1. tetragonal Al4 Ni1 Pt1 Ru2 (space group #123): DFT (r2SCAN) cell volume per atom 13.1 Å3/atom
2. monoclinic Pt1 Se8 Sn1 Ti2 (space group #12): r2SCAN+D3(BJ) cell volume per atom 22.9 Å3/atom
3. tetragonal K2 Mg1 Sn1 Te4 (space group #121): hybrid DFT (HSE06) cell volume per atom 35.0 Å3/atom
4. trigonal Ca1 P2 Zn2 (space group #164): DFT (r2SCAN) cell volume per atom 19.0 Å3/atom [observed: volume = 19.31 Å³/atom (diffraction)]
5. monoclinic Co2 Ni3 Pt5 (space group #12): EAM (force field) cell volume per atom 12.7 Å3/atom
6. tetragonal Au2 Ni1 Zn3 (space group #123): SevenNet-0 (machine-learned potential) (remark: doubtful: it relaxed to a cell whose proportions differ from the given one's by over 8%) cell volume per atom 14.8 Å3/atom
7. monoclinic Au1 Ba1 Ca1 Cl1 O2 (space group #10): TM cell volume per atom 22.1 Å3/atom
8. orthorhombic Br2 Cl1 Ti1 (space group #40): rVV10 cell volume per atom 26.7 Å3/atom